Calculated properties

formula  symmetry  expt.  theory  remark  volume per atom [Å^3/atom]
Hf2 S4 Se2 Ta1  C2/m, no. 12  -  rVV10  -  22.8
V2CoNi3  C2  -  MACE-MPA-0 (machine-learned potential)  -  11.5
Hg1 S1 Se2 Zn2  Cm, no. 8  -  WC  -  23.6
Fe1 Ge2 Sc2  Immm, no. 71  -  r2SCAN  -  17.5
Ba2 Ca1 O6 W1  C2/m, no. 12  Ba2 Ca1 O6 W1 (I4/m): volume 14.76 Å³/atom (diffraction)  PET-OMat-S (machine-learned potential)  -  15.5
Ca4Zn2N2BiSb  I4/mmm  -  r2SCAN  -  20.4
As1 Co1 Fe1 P1 Pd2  I212121, no. 24  -  r2SCAN  -  13.2
cubic SrFeO3  -  -  PET-OMat-S (machine-learned potential)  -  11.9
Co4 Fe1 Ni8  C2/m, no. 12  -  r2SCAN  -  10.7
Hg1 Mg1 Se2  Cm, no. 8  -  MACE-MPA-0 (machine-learned potential)  -  29.0
C1 F2 Sc2  R-3m, no. 166  -  HSE06+D3  -  13.3
V2TiMoO8  Immm  -  PBEsol  -  10.2
trirutile NiTa2O6  -  volume 11.33 Å³/atom (diffraction)  PET-OMat-S (machine-learned potential)  -  11.7
Fr1 I2 K1  R-3m, no. 166  -  r2SCAN  -  52.9
In5Ga3  Fmmm  -  HSE06  -  23.7
Cu1 Ge2 P3  Imm2, no. 44  -  r²SCAN+rVV10  -  19.0
K2CdSnS4  I-4  -  PET-OMAD-S (machine-learned potential)  -  28.3
FeRu3Ga4  P4/mmm  -  PBEsol  -  13.0
LaAuInGa2  Imm2  -  r2SCAN  -  22.1
As2 La3 P1  Immm, no. 71  -  PET-MAD-S 1.6 (machine-learned potential)  -  28.5
Rh2 Ti2 Y1  I4/mmm, no. 139  -  PET-OMAD-S (machine-learned potential)  -  18.5
Mg1 Ta1 Ti1  P4/nmm, no. 129  -  PET-MAD-S 1.6 (machine-learned potential)  doubtful: it relaxed to a cell whose proportions differ from the given one's by over 8%  19.2
Ga2 In1 Se2 Te1  Cm, no. 8  -  rev-vdW-DF2  -  28.5
B1 Li1 Mg1 N2  I-4m2, no. 119  -  PBEsol  -  12.6
Cu2ZrF8  I422  -  HSE06  -  13.4
Hg1 Mg3 Se2 Te2  Amm2, no. 38  -  r2SCAN  -  30.5
Hg3 Mg1 S1 Te3  Cm, no. 8  -  PBEsol  -  31.6
Ge1 Te1  P4/m, no. 83  Ge1 Te1 (Fm-3m): volume 27.27 Å³/atom (diffraction)  PBEsol  -  30.6
Mg3 Ni4 Ti1  P4/mmm, no. 123  -  PBEsol  -  13.7
Al3 Co4 Ga1 Hg4 Rh4  P-43m, no. 215  -  MACE-MPA-0 (machine-learned potential)  -  15.0
Pb8 S1 Se6 Sn2 Te3  Pm, no. 6  -  PET-OMAD-S (machine-learned potential)  -  29.2
Cd2 Ga3 V1 Zn1  C2/m, no. 12  -  r²SCAN+SOC  -  17.7